Computed values

Q: What does PW91 give for MgRh2Al (Fm-3m)?
A: The average DOS within approximately ±0.2 eV of the Fermi level is 0.297 states/eV per atom and the mean magnitude of the group velocity on the Fermi surface is 7.897 10⁵ m/s.

Task: estimate the HSE06 hybrid DFT result for zinc-blende Si0.5Sn0.5.
Answer: calculated band gap 1.03 eV

Task: estimate the DFT (PBEsol) result for TiNbCl6 (#225) (at 4 GPa).
Answer: average DOS within approximately ±0.2 eV of the Fermi level 0.536 states/eV per atom

Task: estimate the DFT (PBE) result for BaCdF4 (#123) (remark: doubtful).
Answer: lowest zone-center optical phonon frequency (negative if imaginary) 67.26 cm⁻¹

Experiment gives PdCrO2 (delafossite, paramagnetic, R-3m) a band gap of 0 eV (metallic, no gap).
Task: estimate the SCAN result for PdCrO2 (C2/m).
Answer: calculated band gap 0.00 eV

Task: estimate the PBE+D3(BJ) result for selenium (#152).
Answer: effective mass of electrons 0.10 m_0

Task: estimate the PBE+U result for La2Zn2CrO7 (#113).
Answer: formation energy -2.71 eV atom⁻¹

Task: estimate the DFT-LDA result for ordered AlAs0.5Sb0.5 (#160).
Answer: B0 64 GPa

In the lab, MoP (P-6m2) shows a volume of 14.35 Å³/atom (diffraction).
Q: What does rSCAN give for WC-type molybdenum phosphide?
A: The average volume per atom is 14.4 Å³/atom.

Experimentally, GeS (Pnma) has a volume of 20.48 Å³/atom (diffraction).
Q: What does DFT (PBE) give for cubic germanium monosulfide (#225)?
A: The average volume per atom is 20.0 Å³/atom.

Q: What does MACE-MPA-0 (machine-learned potential) give for Cu2Co3Ni3 (#99)?
A: The lowest zone-center optical phonon frequency (negative if imaginary) is 136.0 cm⁻¹.

Q: What does LAK give for Sn2BiTaO6 (#87)?
A: The hole conductivity effective mass (directional harmonic mean) is 0.476 m_0.

Q: What does SevenNet-l3i5 (machine-learned potential) give for Co2PtNi2 (#160)?
A: The B0 is 160 GPa.

When unstrained BaFe2P2O8 (R-3) is measured, the ordered moment is 5 μB (for Fe, powder neutron diffraction).
Q: What does DFT (PBE) give for BaFe2P2O8 (P-1) (+2.4% uniaxial strain along [010])?
A: The maximum local spin moment is 3.579 Bohr magnetons, the strain energy per atom is 0.086 meV per atom and the uniaxial normal stress (compression negative) is 0.449 GPa.

Task: estimate the DFT (PBEsol) result for WAlN2 (#156).
Answer: average DOS within approximately ±0.2 eV of the Fermi level 0.663 states/eV per atom and mean magnitude of the group velocity on the Fermi surface 2.474 10⁵ m/s

Q: What does PET-OMAD-S (machine-learned potential) give for ordered In0.5Ga0.5BN2 (#156) (remark: doubtful: the cell is unstable against strain in DFT)?
A: The B0 is 207 GPa.

Task: estimate the GW (G0W0@PBE) result for GeSi5 (#119) (-1.5% biaxial strain in the (110) plane, other dimensions held).
Answer: calculated band gap 0.90 eV

Q: What does DFT (PBE) give for ordered In0.5Ga1.5O3 (#8) (-3% biaxial strain in the (010) plane)?
A: The longest Ga–X distance (X = first-shell neighbor) is 2.137 Å and the strain component in the direction normal to (010) is 2.043 %.

Q: What does MACE-MPA-0 (machine-learned potential) give for SnAl2HfO6 (P4/mmm)?
A: The Hill-averaged shear modulus GH is 113.5 GPa, the Young's modulus (Voigt–Reuss–Hill average) is 284.6 GPa, the C11 is 314.9 GPa, the C12 is 145.9 GPa, the C13 is 123.5 GPa and the C33 is 314.7 GPa.

Q: What does r2SCAN+rVV10 give for Ni3InBi (P-6m2)?
A: The average DOS within approximately ±0.2 eV of the Fermi level is 0.614 states/eV per atom.

Q: What does SevenNet-0 (machine-learned potential) give for ScNbO4 (P-4m2)?
A: The average volume per atom is 10.7 Å³/atom.

Task: estimate the DFT (PBE) result for Mn2Fe2PtNi3 (#38) (remark: doubtful: it includes the strain energy of another functional's geometry).
Answer: formation energy -0.06 eV atom⁻¹

Task: estimate the DFT (PBE) result for tin carbide (#156).
Answer: average DOS within approximately ±0.2 eV of the Fermi level 0.109 states/eV per atom

Q: What does r2SCAN meta-GGA give for ScYN2 (#123)?
A: The average volume per atom is 13.2 Å³/atom.

Task: estimate the revPBE+SOC result for an isolated sheet of Zn2PBr (+0.75% uniaxial strain along a shortest lattice vector) (remark: doubtful).
Answer: CBM depth below vacuum 3.75 eV

Task: estimate the r2SCAN meta-GGA result for Sc5GaN6 (#187).
Answer: formation energy -1.76 eV atom⁻¹

Task: estimate the r2SCAN meta-GGA result for Ni3Pd3Al2 (#160) (at 20 GPa).
Answer: average DOS within approximately ±0.2 eV of the Fermi level 0.500 states/eV per atom

Q: What does DFT (PBE) give for Fe13Co3 (#123) (+1.5% biaxial strain in the (001) plane)?
A: The average DOS within approximately ±0.4 eV of the Fermi level is 0.659 states/eV per atom, the spin polarisation near the Fermi level is -9.67 %, the maximum local spin moment is 2.632 Bohr magnetons, the strain energy per atom is 3.635 meV per atom and the mean in-plane stress σ∥ (positive = tensile) is 3.653 GPa.

Q: What does PET-OMAD-S (machine-learned potential) give for TaVP2 (C2) (+0.5% biaxial strain in the (001) plane)?
A: The strain energy per atom is 0.962 meV per atom and the mean in-plane stress σ∥ (positive = tensile) is 2.132 GPa.

Task: estimate the HSE06 hybrid DFT result for B2NAs (#187).
Answer: calculated minimum vertical band gap 0.791 eV

Measurements on B (phase not stated) find a band gap of 1.55 eV (298 K).
Task: estimate the GW (G0W0@PBE) result for α-rhombohedral boron.
Answer: calculated band gap 1.90 eV

Q: What does r2SCAN meta-GGA give for AgIn (C2/m) (+1.5% biaxial strain in the (001) plane) (remark: without LO-TO splitting)?
A: The ω_max(Γ) is 156 cm⁻¹.